[DFT (r2SCAN)] α-cristobalite-like carbon dioxide: single-crystal elastic constant C44 = 205.3 GPa, maximum zone-centre phonon frequency ω_max of the modelled cell = 1259 cm⁻¹, polycrystalline Poisson's ratio ν (Hill average) = 0.118, speed of sound (longitudinal, polycrystalline) = 10.23 km/s, polycrystalline transverse sound velocity = 6.731 km/s, θ_D^el = 1119 K; vs measured: CO2 (Pa-3): Poisson's ratio 0.26 (80 K), longitudinal speed of sound 2.9 km/s (80 K, sound velocity measurement by Yamashita and Kato), transverse speed of sound 1.65 km/s (80 K, sound velocity measurement by Yamashita and Kato), Debye temperature 151.8 K (calorimetric, low-temperature limit)
[GFN1-xTB (tight binding)] rhombohedral Ga2Al2BP5 (R3m): single-crystal elastic constant C44 = 37.12 GPa, polycrystalline Poisson's ratio ν (Hill average) = 0.293, empirically estimated Vickers hardness = 5.844 GPa, speed of sound (longitudinal, polycrystalline) = 6.660 km/s, polycrystalline transverse sound velocity = 3.602 km/s, θ_D^el = 441.0 K